{"formula": "WC (tungsten carbide)", "sg": "P63mc", "xc": "PET-OMat-S (machine-learned potential)", "remark": "without LO-TO splitting", "ω_max(Γ) [cm⁻¹]": 685}
{"formula": "Ge3O8Si", "sg": "Immm", "case": "at 6 GPa", "xc": "PET-OMat-S (machine-learned potential)", "atomic volume [Å³ per atom]": 9.1}
{"formula": "Mg3O4Zn", "sg": "Imm2", "case": "+1% uniaxial strain along [100]", "xc": "GGA-PBE", "atomic volume [Å³ per atom]": 11.5}
{"formula": "Au3Ni3Sn2", "sg": "R-3m", "case": "+1.5% biaxial strain in the (11-20) plane", "xc": "PET-OMat-S (machine-learned potential)", "atomic volume [Å³ per atom]": 16.8}
{"formula": "AlAs3Ga3Sb", "sg": "Cm", "xc": "PET-OMAD-S (machine-learned potential)", "remark": "without LO-TO splitting", "ω_max(Γ) [cm⁻¹]": 335}
{"formula": "DyTaO4 (dysprosium tantalate)", "sg": "P2/c", "measured": "volume = 12.36 Å³/atom (diffraction)", "xc": "PET-OMat-S (machine-learned potential)", "atomic volume [Å³ per atom]": 12.6}
{"formula": "rock-salt LaSb", "sg": "Fm-3m", "case": "-1% biaxial strain in the (001) plane", "xc": "vdW-DF2", "lowest zone-centre optic mode frequency (negative when imaginary) [cm⁻¹]": 101.7}
{"formula": "Pt3RuSi8Ti4", "sg": "Pm", "xc": "BLYP", "calculated bandgap energy [eV]": 0.00}
{"formula": "CO6Sn2", "sg": "C2", "xc": "DFT-LDA", "lowest zone-centre optic mode frequency (negative when imaginary) [cm⁻¹]": 90.92}
{"formula": "KLaTi2O6", "sg": "P4/mmm", "case": "started as Cm", "xc": "MACE-MPA-0 (machine-learned potential)", "relative total energy (Amm2 phase taken as zero) [meV atom⁻¹]": 0.00}
{"formula": "AlGaNP", "sg": "Pmm2", "case": "+0.75% uniaxial strain along [100]", "xc": "GGA-PBEsol", "ΔE vs. the undeformed cell [meV atom⁻¹]": 0.459, "uniaxial stress σ (positive in tension) [GPa]": 1.364}
{"formula": "AuPd3Sn2", "sg": "P-3m1", "case": "-2% uniaxial strain along [1-100]", "xc": "GGA-PBE", "density of states within about 0.2 eV of the Fermi energy [states/eV per atom]": 0.337}
{"formula": "GePdPtSi", "sg": "P21/m", "case": "-0.5% biaxial strain in the (100) plane", "xc": "CHGNet 0.3.0 (machine-learned potential)", "atomic volume [Å³ per atom]": 16.2}
{"formula": "rhombohedral LaFeO3", "sg": "R-3c", "case": "at 2 GPa", "measured": "LaFeO3 (orthorhombic perovskite, Pnma) at ambient pressure: saturation moment per atom = 0.0088 μB (single crystal, in a saturating field, weak ferromagnetic moment of canted antiferromagnet)", "xc": "GGA-PBEsol", "net spin moment [Bohr magnetons per atom]": 0.00}
{"formula": "MoReSe4", "sg": "P-6m2", "xc": "rev-vdW-DF2", "density of states within about 0.2 eV of the Fermi energy [states/eV per atom]": 0.592, "spin polarization near the Fermi level [%]": 9.77, "maximum site-projected spin moment [μB]": 0.286}
{"formula": "BaBiNaO6Zr", "sg": "F-43m", "case": "-2.4% biaxial strain in the (001) plane", "xc": "HSE06@PBE", "calculated lowest direct bandgap [eV]": 3.273}